DFT results

Crystal	Space group	System	Functional	Electronic density of states near the Fermi level (within about 0.4 eV) [states/eV per atom]	Electron spin polarization in an energy window around EF [%]	Largest local spin magnetic moment μ_spin [Bohr magnetons]	Strain energy per atom [meV/atom]	Mean in-plane stress σ∥ (positive = tensile) [GPa]	experiment
Mn2Ga5	P4/mbm	-4.5% biaxial strain in the (001) plane, other dimensions held	r2SCAN	0.312	11.75	2.698	54.17	-14.93	unstrained Mn2Ga5 (P4/mbm): ordered moment 1.777 μB (for Mn, neutron diffraction)